Al2 Cu1 Ni1 in P4/mmm, under biaxial strain of +3.6% in the (001) plane | GGA-PBEsol (remark: doubtful) | strain normal to the (001) plane: -4.586 %
magnetite (Fe3O4) in Fd-3m, +0.8% biaxial strain in the (001) plane | GGA-PBE | density of states within about 0.4 eV of the Fermi level: 0.490 states/eV per atom | largest spin moment on one atom: 3.519 μB [lab value: unstrained Fe3O4 (Fd-3m): ordered moment 3.6 μB (single crystal, for Fe, 298 K, B (octahedral) site, possibly 1.2% Ti, room temperature uncertain)]
Ba1 Ga2 H2 in P-3m1 | r²SCAN (remark: without LO-TO splitting) | highest zone-center phonon frequency: 1478 cm⁻¹
Cl1 Ga2 P1 in R-3m | r²SCAN | density of states within about 0.2 eV of the Fermi level: 0.316 states/eV per atom
ordered In$_{0.25}$Ga$_{0.75}$Te in P3m1 | optB88-vdW | computed band gap: 0.36 eV
Y2Se2Te in I-4m2, at 4 GPa | GGA-PBEsol | volume: 30.6 Å³ per atom
ordered Zr$_{0.5}$Ti$_{0.5}$Cu in Cm, -0.5% strain applied along the [001] axis | GGA-PBEsol | net magnetic moment: 0.05 μB per atom
Ag1 Hf2 in I4/mmm | LDA (remark: without LO-TO splitting) | highest zone-center phonon frequency: 163 cm⁻¹
In2GaAlN4 in Ama2 | GGA-PBE | energy relative to the I-4 order: 27.51 meV/atom
Au1 Co1 Sn8 in C222 | PW91 | density of states within about 0.2 eV of the Fermi level: 0.432 states/eV per atom
Cd1 Hf1 N1 Sb1 in P3m1 | PET-OMat-S (machine-learned potential) | lowest optical phonon at the zone centre (negative if imaginary): 52.29 cm⁻¹
Pb3 Si1 in P-4m2 | r²SCAN | bulk modulus: 36 GPa
ordered In$_{0.125}$Al$_{0.875}$N in P3m1, fixed GaAl$_7$N$_8$ cell | GGA-PBEsol | mean distance to the nearest neighbour: 1.878 Å | mean distance from the In site to its 4 nearest neighbours: 2.062 Å
ordered HfGe$_{0.5}$Si$_{0.5}$S in P-4m2 | PET-OMat-S (machine-learned potential) | lowest optical phonon at the zone centre (negative if imaginary): 94.41 cm⁻¹
Ca1 O6 Pb1 Ti2 in P4mm | GGA-PBE | computed smallest direct gap: 2.975 eV
B-Ta2O5 in C2/c | GGA-PBEsol (remark: doubtful: it includes the strain energy of another functional's geometry) | formation energy: -2.85 eV per atom [lab value: Ta2O5 (phase not stated): formation enthalpy -489 kcal/mol (298 K)]
BeCl2 in P-3m1 | r2SCAN+D3(BJ) | volume: 17.2 Å³ per atom [lab value: BeCl2 (Ibam): volume 22.58 Å³/atom (diffraction)]
Co1 Mg1 O2 in P3m1 | LDA | largest spin moment on one atom: 2.470 μB
C4 Sn1 Ti3 in P-43m | GGA-PBE (remark: doubtful: it includes the strain energy of another functional's geometry) | formation energy: 0.10 eV per atom
B1 Sb1, freestanding sheet, +1.2% in-plane biaxial strain | GGA-PBE | ionization potential: 4.57 eV
Co3 Pt1 Si8 in Pmmm | GFN1-xTB (tight binding) | lowest optical phonon at the zone centre (negative if imaginary): 27.76 cm⁻¹
TaW2 in Fmmm, +2.4% uniaxial strain along [001], other dimensions held | GGA-PBEsol | mean distance to the nearest neighbour: 2.751 Å | shortest distance from W to its first shell of neighbours: 2.741 Å | longest distance from W to its first shell of neighbours: 2.829 Å
ordered ThNBr$_{0.5}$Cl$_{0.5}$ in P2$_1$/m, under biaxial strain of -1.5% in the (001) plane | r²SCAN | longest distance from Br to its first shell of neighbours: 4.248 Å | strain normal to the (001) plane: 0.976 %
O7 P2 Pb2 in Fd-3m | r²SCAN (remark: doubtful) | density of states within about 0.4 eV of the Fermi level: 0.292 states/eV per atom